First-principles data

We ran DFT (r2SCAN) on an orthorhombic Hf2Al3(1 0 0) slab [Fdd2] (9.5 Å film) and found that its surface energy is 1.94 J/m^2.

We ran DFT-PBE on a tetragonal Pd4S(1 0 0) slab [P-421c] (7.8 Å film) and found that its theoretical E_gap is 0.00 eV.

We ran DFT-PBEsol on a cubic Ti2MoAl(1 1 0) slab [Fm-3m] (6.7 Å film) and found that its surface energy is 2.29 J/m^2.

We ran MACE-MPA-0 (machine-learned potential) on cubic Ru3Sb [Pm-3m] and found that its ΔHf is 0.23 eV atom⁻¹.

When rhombohedral ordered CdI1.5Cl0.5 [R-3m] is calculated with revTPSS, the theoretical widest band gap in the vicinity of the Fermi level is 2.164 eV and the theoretical electronic gap between occupied and empty levels is 2.164 eV.

When the (311) surface of Mn [Fm-3m] (13.6 Å film) is calculated with DFT-PBE (remark: doubtful), the DOS within ~0.2 eV of EF is 1.452 states/eV per atom.

When a rhombohedral ordered Sr0.25Ca0.75O(11-20) slab [R-3m] (6.9 Å film) is calculated with DFT-PBEsol, the electron affinity (EA) is 1.36 eV.

When cadmium on the sodium site (Cd_Na) (site 1 of 3) in orthorhombic Na4TiP2O9 [Cmme] (1 in 8) is calculated with DFT-PBEsol, the a is 7.052 Å, the b lattice parameter is 15.59 Å, the length of lattice vector c is 7.548 Å, the avg. dopant–NN distance (4 neighbors) is 2.308 Å and the relative change in volume per atom is -0.120 %.

We ran DFT-PBE on an orthorhombic W2TiVO8(0 1 0) slab [Cmmm] (6.9 Å film) (remark: doubtful) and found that its workfunction is 5.74 eV.

When tetragonal LaNbO4 [I41/a] is calculated with DFT-PBE, the theoretical E_gap is 4.13 eV. When LaNbO4 (monoclinic fergusonite, C2/c) is measured, the band gap is 4.35 eV (powder, UV-vis diffuse reflectance).

When a sheet of 1T-SnSe2 [P-3m1] (3 layers) is calculated with DFT (LDA), the theoretical E_gap is 0.51 eV. Measurements on bulk SnSe2 (P-3m1) find a band gap of 1.23 eV (piezoreflectance and absorption).

We ran DFT-PBE on Zr2TiPtSi4 [Pm] (remark: doubtful: the average over energy may be far from the value at the Fermi level itself, and can even change the other way) and found that its DOS within ~0.4 eV of EF is 0.529 states/eV per atom.

When a neutral vacancy on the carbon sublattice (V_C) (next to 4 Mo and 2 W) in orthorhombic WMoC [P21212] (24-atom cell) is calculated with DFT-PBE, the DOS within ~0.4 eV of EF is 0.537 states/eV per atom.

We ran DFT-PBEsol on a monoclinic HfTiGa2As2(1 0 0) slab [C2] (6.7 Å film) and found that its mean NN distance is 2.642 Å, its slab thickness between the outermost nuclei is 4.995 Å and its min. internuclear distance is 2.576 Å.

We ran GFN1-xTB (tight binding) on cubic Ge5C3 [P-43m] and found that its bulk modulus B0 is 121 GPa.

When Sn2SSe [Pmc21] is calculated with rev-vdW-DF2, the average volume per atom is 26.1 Å³/atom.

When trigonal Ba2SrSn3O9 [P-3m1] is calculated with rigid-ion Morse (force field), the bulk modulus B0 is 154 GPa.

We ran DFT (r2SCAN) on Sn substituting for Ge (4-fold site) in LaRhGe3 [I4mm] (1 in 15) and found that its a is 4.458 Å, its length of lattice vector c is 10.15 Å, its avg. dopant–NN distance (4 neighbors) is 2.696 Å and its relative change in volume per atom is 1.732 %.

We ran DFT-PBEsol on rhombohedral Y2AlGaO6 [R3] and found that its ΔHf is -3.11 eV atom⁻¹.

We ran PET-OMat-S (machine-learned potential) on Th2Co3Au [P-6m2] and found that its average volume per atom is 19.7 Å³/atom.

When orthorhombic Cs2TeBr3Cl3 [Fmm2] is calculated with PBE+D3(BJ), the reciprocal of the direction-averaged inverse hole effective mass is 1.624 m_e and the excess enthalpy over a mechanical mixture of Fm-3m Cs2TeCl6 and Fm-3m Cs2TeBr6 is 3.766 meV/atom.

We ran DFT-PBEsol on zinc on the copper site (Zn_Cu) in tetragonal RuCuAl4 [I422] (1 in 4) and found that its substitution energy is 0.42 eV.

When cadmium on the aluminum site (Cd_Al) in orthorhombic AlN [Cmc21] (under +3% of biaxial strain in the (10-10) plane, 12.5% Cd) is calculated with revPBE, the net spin magnetization integrated over the cell is 1 μ_B and the largest on-site spin moment is 0.104 μ_B.

We ran DFT-PBEsol on a rhombohedral Li4MgHg2Ge(11-20) slab [R3m] (6.8 Å film) and found that its mean NN distance is 2.692 Å, its slab thickness between the outermost nuclei is 5.198 Å and its min. internuclear distance is 2.589 Å.

We ran r2SCAN+D3(BJ)-ATM on the (11-20) surface of CdHgBe2S4 [P3m1] (7.5 Å film) (remark: doubtful: it includes the strain energy of another functional's geometry) and found that its surface energy is 0.23 J/m^2.

We ran DFT-PBE on a neutral N vacancy (site 2 of 2) in ZrTiN2O [Cc] (30-atom cell, from the pure elements) and found that its E_form is 2.69 eV.

When rhombohedral ZrVWC2 [R3m] is calculated with DFT-PBEsol, the a is 3.092 Å, the length of lattice vector c is 21.73 Å, the ρ_calc is 9.690 g/cm3, the mean NN distance is 2.124 Å and the min. internuclear distance is 2.080 Å.

We ran DFT (r2SCAN) on a two-dimensional (2D) nanosheet of monoclinic ZrTiSe2Te2 [Pm] (2 layers) and found that its workfunction is 5.11 eV.

We ran DFT-PBE on the (111) surface of fluorite-type PtAl2 [Fm-3m] (13.6 Å film) and found that its workfunction is 4.20 eV.

When arsenic on the silicon site (As_Si) in orthorhombic PdNiGeSi [Pmn21] (1 in 8) is calculated with DFT-PBE, the a is 3.468 Å, the b lattice parameter is 5.582 Å, the length of lattice vector c is 6.039 Å, the avg. dopant–NN distance (8 neighbors) is 2.614 Å and the relative change in volume per atom is 1.000 %.

When orthorhombic ZrPtSi2 [Pmc21] is calculated with PET-OMat-S (machine-learned potential) (remark: doubtful: it relaxed to a cell whose proportions differ from the given one's by over 8%; without LO-TO splitting), the highest-frequency Γ mode without LO–TO splitting is 348 cm⁻¹.

When tetragonal ordered Zn0.5Cd0.5O [P4/mmm] is calculated with DFT (LDA), the transverse wave speed cT in a polycrystalline solid is 2.958 km s⁻¹ and the θD^el is 442.2 K.